Computed values

| Compound | Space group | Case | expt. | Functional | Remark | Result |
|---|---|---|---|---|---|---|
| Ba2BiO6Ta | R-3 | biaxial ε_∥ = -1.6%, (0001) plane | - | SevenNet-0+D3(BJ) (machine-learned potential) | - | energy relative to the unstrained structure 5.161 meV atom⁻¹; mean in-plane stress σ_∥ (positive = tensile) -3.194 GPa |
| RhSn | P63/mmc | - | - | CHGNet 0.3.0 (machine-learned potential) | without LO-TO splitting | top zone-centre optical mode 138 cm^-1 |
| InGa3Se3S | P3m1 | at 3 GPa | - | GW (G0W0 from PBEsol) | - | calculated direct gap E_g,dir 1.463 eV |
| Ag2In2SSe3 | C2 | -0.75% uniaxial strain along [100] | - | DFT-LDA | - | length of lattice vector a 12.91 Å; cell parameter along the b axis 5.976 Å; c-axis lattice parameter 5.913 Å; calculated density 5.813 g/cm³; average nearest-neighbour interatomic distance 2.502 Å; shortest S–neighbor distance in the first coordination shell 2.445 Å |
| NZr | P63/mmc | uniaxial [11-20] strain of +1.5% | - | AM05 | doubtful | avg. Fermi velocity v_F 4.758 10⁵ m/s |
| PtAs2 | Pnnm | - | PtAs2 (Pa-3): volume 17.71 Å³/atom (diffraction) | RPBE | - | average volume per atom 19.6 Å^3/atom |
| CrNaO2 | C2/m | uniaxial [001] strain of +3% | - | revPBE | - | net magnetization 0.00 Bohr magnetons per atom |
| RuIn3 | P42/mnm | +3% uniaxial strain along [001], other dimensions held | - | r2SCAN meta-GGA | - | directionally averaged hole effective mass (harmonic mean) 0.312 m₀; energy relative to the unstrained structure 7.224 meV atom⁻¹; applied uniaxial stress (σ > 0 for tension) 3.450 GPa |
| FNV | Cmmm | - | - | r2SCAN meta-GGA | not the ground state; doubtful: it includes the strain energy of another functional's geometry | formation energy -1.70 eV atom⁻¹ |
| B4MnTa | P63mc | ferromagnetic order | - | DFT (PBEsol) | - | formation energy -0.48 eV atom⁻¹ |
| FeLa4Mn3Si4 | Pmm2 | - | - | DFT (PBEsol) | - | density of states within about 0.4 eV of the Fermi energy 0.870 states/eV per atom; spin polarisation near the Fermi level -36.32 %; largest single-site spin moment (m_max) 1.891 Bohr magnetons |
| perovskite BaO3Sn | - | uniaxial [110] strain of -0.75% | unstrained BaO3Sn (Pm-3m): volume 13.87 Å³/atom (diffraction) | DFT (PBEsol) | - | average volume per atom 14.0 Å^3/atom |